formula & space group & system & experiment & functional & remark & result \\
\hline
Al3 Na3 P4 & P$\bar{4}$3m, #215 & - & - & r2SCANh & - & heat of formation -0.32 eV atom⁻¹ \\
B2 Ba1 O6 Zr1 & R$\bar{3}$m, #166 & - & - & r2SCAN & - & electronic part of the relative permittivity at the r²SCAN level 3.27 \\
Pt1 Ru1 Sb2 Zr2 & I$\bar{4}$2d, #122 & - & - & r2SCAN with spin-orbit coupling & - & VBM spin splitting (r2SCAN) 0.000 meV; valence-band-edge Rashba constant calculated with r²SCAN 0.05 eV Å; r2SCAN spin splitting at the conduction band minimum 1 meV; valley splitting at the valence band maximum (r2SCAN) 0.000 meV \\
scheelite TmVO$_4$ & - & - & - & PBE & 4f moments left out & net spin moment 0.00 μ_B/atom \\
Cl3 I1 Mn1 Rb2 & I4mm, #107 & - & - & r2SCAN+U+rVV10 fit to orders, mean field & - & Néel temperature in the mean-field approximation from a fit to the energies of magnetic configurations 94 K \\
Ga2 Ni3 Y1 & P6/mmm, #191 & - & volume 14.99 Å³/atom (diffraction) & r2SCAN & - & atomic volume 14.7 Å^3/atom \\
Cr2 F6 K1 Na1 & P2$_1$, #4 & - & - & PBE & - & maximum local magnetic moment 3.03 μB; μ_0M_s 0.63 T; energy by which FM order is favored over the best competing order 2 meV per magnetic atom \\
Se4 Si1 Tl2 Zn1 & I$\bar{4}$, #82 & - & - & r2SCAN+rVV10 & - & net spin moment 0.00 μ_B/atom \\
H4 Li2 Mn1 & I4/mmm, #139 & - & - & r2SCAN & - & net spin moment 0.00 μ_B/atom \\
CsFe2Cl7 & P21 & - & - & PBE & - & heat of formation -1.12 eV atom⁻¹ \\
Al3 Pt2 & P$\bar{3}$m1, #164 & - & Al3 Pt2 (phase not stated): density 9.862 g/cm³ (phase stable below 1794 K, X-ray) & PBE & - & D$_{calc}$ 9.60 g/cm^3; signed distance to the hull of all other phases (positive above) -41 meV per atom; cohesion energy 5.26 eV atom⁻¹; electronic DOS g(E$_F$) 0.18 per eV per atom \\
In2 Sr1 & P6$_3$/mmc, #194 & - & - & r2SCAN & - & D$_{calc}$ 5.90 g/cm^3; signed distance to the hull of all other phases (positive above) -101 meV per atom; cohesion energy 2.82 eV atom⁻¹; electronic DOS g(E$_F$) 0.11 per eV per atom \\
Bi2 Mn3 O2 Sr2 & I4/mmm, #139 & - & - & r2SCAN & - & net spin moment 0.00 μ_B/atom \\
Co1 Fe3 Ta2 & P6$_3$/mmc, #194 & - & - & r2SCAN with spin-orbit coupling, self-consistent & - & MCA constant K from self-consistent r2SCAN calculations 7.70 MJ/m³; MCA energy per magnetic atom calculated self-consistently with r²SCAN 0.963 meV \\
K1 O2 Pt1 & Cmcm, #63 & - & - & r2SCAN & - & calculated band gap 0.62 eV \\
Be3 Ge2 Sc3 Si1 & P$\bar{6}$m2, #187 & - & - & r2SCAN & - & heat of formation -0.65 eV atom⁻¹ \\
Ag1 In1 Te2 & P$\bar{4}$m2, #115 & - & Ag1 In1 Te2 (I-42d): cohesive energy 2.68 eV per atom (heat of atomization); Ag1 In1 Te2 (chalcopyrite, I-42d): density 6.12 g/cm³ (X-ray) & r2SCAN+rVV10 & - & D$_{calc}$ 5.94 g/cm^3; signed distance to the hull of all other phases (positive above) 10 meV per atom; cohesion energy 3.02 eV atom⁻¹ \\
AgLuTe2 & P-3m1 & - & - & r2SCAN+rVV10 & - & net spin moment 0.00 μ_B/atom \\
Ni2 Y1 (0001) surface & P6/mmm, #191 & - & - & r2SCAN & - & surface energy 1.74 J/m2 \\
MgB2C2 & Pnnm & - & - & PET-OMAD, Reuss's bound at 300 K (on a structure that the potential relaxed and DFT didn't) & - & K$_R$ (300 K, MLIP) 130 GPa \\
Au2 Ge2 Na1 Th1 & P$\bar{3}$m1, #164 & - & - & r2SCAN & - & bulk modulus 46 GPa \\
Eu1 F7 Sn1 & P2$_1$, #4 & - & - & r2SCAN & - & D$_{calc}$ 4.79 g/cm^3; signed distance to the hull of all other phases (positive above) -57 meV per atom; cohesion energy 4.58 eV atom⁻¹ \\
B3 Lu1 O6 & P6$_3$, #173 & - & - & PBE & - & atomic volume 9.1 Å^3/atom \\
As2 Cr1 Cs2 & Ibam, #72 & - & - & r2SCAN+rVV10 & the magnetic order is undecided & maximum local magnetic moment 2.65 μB; μ_0M_s 0.13 T; magnitude of the spin polarization at the Fermi level 100 %; energy by which FM order is favored over the best competing order 3.6 meV per magnetic atom \\
ε-Bi$_2$O$_3$ & - & - & - & r2SCAN & - & net spin moment 0.00 μ_B/atom \\
K4 O3 Rb2 & C2/m, #12 & - & - & HSE06 & - & net spin moment 0.00 μ_B/atom \\
B3 Be1 Co2 & P6/mmm, #191 & - & - & r2SCAN & - & atomic volume 7.6 Å^3/atom \\
Mn1 O3 Si1 & P2$_1$/c, #14 & - & - & r2SCAN+U & - & maximum local magnetic moment 4.23 μB; μ_0M_s 0.00 T; energy by which FM order is favored over the best competing order -15 meV per magnetic atom \\
In1 O2 Rb1 & R$\bar{3}$m, #166 & - & - & r2SCAN+rVV10 & - & D$_{calc}$ 6.30 g/cm^3; signed distance to the hull of all other phases (positive above) -72 meV per atom; cohesion energy 4.11 eV atom⁻¹ \\
Ba1 Co2 O4 & C2, #5 & element: Co & - & PBEsol+U+V & - & average linear-response Hubbard U 7.09 eV; average metal–ligand intersite Hubbard V from linear response 1.57 eV; PBEsol+U+V d-orbital weight at the VBM 19 % \\
LiMgN2 & P63/mmc & - & - & r2SCAN & - & net spin moment 0.00 μ_B/atom \\
Ba1 S2 Sn1 & P2$_1$/c, #14 & - & - & r2SCAN & - & heat of formation -1.46 eV atom⁻¹ \\